First-principles data

V$_{3}$Rh$_{2}$Pd$_{3}$ (Immm, #71) by DFT-r2SCAN => heat of formation -0.29 eV per atom
FrVTe$_{2}$ (C2/c, #15) by r2SCAN+rVV10 => distance to the convex hull 47 meV/atom, density 5.41 g cm⁻³, E$_{form}$ (SOC) -0.790 eV per atom
Pd$_{2}$Cu$_{2}$AgAu$_{2}$ (C2/m, #12) by DFT-r2SCAN => heat of formation -0.10 eV per atom
CoPt$_{3}$ (P6$_{3}$/mmc, #194) by DFT-r2SCAN => average volume per atom 14.5 A^3/atom; vs measured: CoPt3 (Pm-3m): volume 14.06 Å³/atom (diffraction)
LaPdCuAl (R3m, #160) by DFT-r2SCAN => EFG tensor eigenvalue V$_{zz}$ for La -10.7 ×10²¹ V/m², η$_{Q}$(La) 0.00, unsigned quadrupole coupling constant (QCC) of La 53.3 MHz, highest zero-field quadrupole resonance frequency of the La nuclei 11.4 MHz, EFG tensor eigenvalue V$_{zz}$ for Pd 13.4 ×10²¹ V/m², η$_{Q}$(Pd) 0.00
Ca$_{5}$Pt$_{2}$Ga (I4/mcm, #140) by DFT-r2SCAN => K$_{0}$ 44 GPa
Cr$_{4}$TiSe$_{8}$ (P$\bar{3}$m1, #164) by DFT-r2SCAN (remark: metallic, and in good metals electrons carry most of the heat) => Pugh's ductility index (B/G) 1.39, longitudinal elastic wave velocity (v$_{l}$) 4.20 km/s, transverse wave speed c$_{T}$ 2.55 km/s, v$_{m}$ 2.82 km/s, Debye temperature 305 K, minimal lattice thermal conductivity (k$_{min}$) 0.68 W m-1 K-1
CaRhPdGe$_{2}$ (I$\bar{4}$m2, #119) by DFT-r2SCAN => unsigned quadrupole coupling constant (QCC) of Ge 17.8 MHz, highest zero-field quadrupole resonance frequency of the Ge nuclei 2.79 MHz